Q: What does r²SCAN+rVV10 give for Co3Se4 (C2/m)?
A: The mass per unit volume is 7.05 g/cm³, the formation energy with respect to competing phases is 25 meV per atom, the E_coh is 4.00 eV/atom and the DOS(E_F) is 0.13 per eV per atom.
In the lab, Co3Se4 (bornhardtite, Fd-3m) shows a density of 6.166 g/cm³ (calculated from X-ray cell).

Q: What does r²SCAN with the coupling to phonons give for ScTi2N2 (R-3m) (spin-orbit: if heavy)?
A: The linear specific heat coefficient γ_el (r2SCAN, incl. any SOC correction) is 8.35 mJ/(mol K²).

Task: estimate the r²SCAN+rVV10 result for the (11-22) surface of ErHSe (P-6m2) (remark: 4f levels left out).
Answer: ionization potential 4.99 eV

Task: estimate the HSE06 result for Bi3SbO7 (P-1).
Answer: enthalpy of formation -1.25 eV/atom

Task: estimate the strained cells' levels (r²SCAN, without spin-orbit coupling) result for RaNb8O14 (Pbam).
Answer: hole deformation potential 1.1 eV

Q: What does r²SCAN, with independent particles give for SnP (I4mm)?
A: The film extinction coefficient at 193 nm is 2.40 and the film n at 193 nm is 1.07.

Q: What does HSE06 give for CsHgBr3 (P3_121)?
A: The theoretical band gap is 2.11 eV.
In the lab, CsHgBr3 (trigonal noncentrosymmetric, P32) shows a band gap of 3.0 eV (powder, UV-vis diffuse reflectance).

Q: What does r²SCAN give for La3RhSe2 (C2/m)?
A: The enthalpy of formation is -1.74 eV/atom.